Simulation summary

| Crystal | Space group | System | measured | Method | Remark | Result |
|---|---|---|---|---|---|---|
| GaAlO3 | P2/m | - | GaAlO3 (alloy, R-3c): band gap = 6.45 eV (film, XPS energy-loss onset) | SCAN0 | - | theoretical lowest direct bandgap 5.198 eV |
| tetragonal GdZnAsO | P4/nmm | - | - | v2-sregTM | - | net magnetization 1.75 μ_B/atom |
| orthorhombic TaSe5 | Cmcm | - | - | r2SCAN+D3(BJ) | - | largest Se–ligand distance in the first coordination shell 2.647 Å |
| tetragonal Mn3CoNi4 | I4/mmm | - | - | PBEsol+DMFT | - | maximum dynamically screened moment of a d shell in the paramagnetic state 3.046 Bohr magnetons; maximum equal-time d-shell moment 3.341 Bohr magnetons |
| tetragonal Co4Pt5Cu | P4/mmm | - | - | EAM (force field) | - | lowest optical phonon frequency at Γ (imaginary shown as negative) 42.04 cm⁻¹ |
| tetragonal AlBN2 | P-4m2 | - | - | LDA | - | effective mass of electrons 0.42 mₑ |
| cubic MgCoIrSn | F-43m | (110)-plane biaxial strain: +1.5% | - | revTPSS | - | net magnetization 0.14 μ_B/atom |
| cubic Ta3TiMn8In4 | Pm-3m | - | - | PBEsol+SOC | doubtful | net magnetization 0.55 μ_B/atom |
| tetragonal ScTaRuIn | P4mm | keeping the ScZrRuIn lattice | - | WC | - | density of states within about 0.2 eV of the Fermi energy 1.069 states/eV per atom; mean magnitude of the group velocity on the Fermi surface 2.076 10⁵ m/s |
| C14 Laves phase TiCr2 | - | (10-10) biaxial strain, ε_∥ = -2.25%, ε_⊥ = 0 | - | r2SCAN-L | - | density of states within about 0.4 eV of the Fermi energy 0.725 states/eV per atom |
| tetragonal RuFe8 | I4/mmm | - | - | PBEsol+DMFT | - | maximum dynamically screened moment of a d shell in the paramagnetic state 0.775 Bohr magnetons; maximum equal-time d-shell moment 1.990 Bohr magnetons; mass enhancement factor 2.018 |
| hexagonal Lu3InN2 | P63/mmc | - | - | optPBE-vdW | - | density of states within about 0.4 eV of the Fermi energy 0.305 states/eV per atom |
| MnFe11Ir4 | Pm-3m | - | - | r2SCAN+rVV10 | - | net magnetization 2.44 μ_B/atom |
| cubic CuHf | Pm-3m | - | - | MACE-MPA-0 (machine-learned potential) | - | average volume per atom 16.9 Å^3/atom |
| tetragonal Ti2TaW5 | P42/mmc | - | - | N12 | - | average volume per atom 15.8 Å^3/atom |
| cubic CeGa | Pm-3m | - | - | OFR2 | - | theoretical band gap E_g 0.00 eV |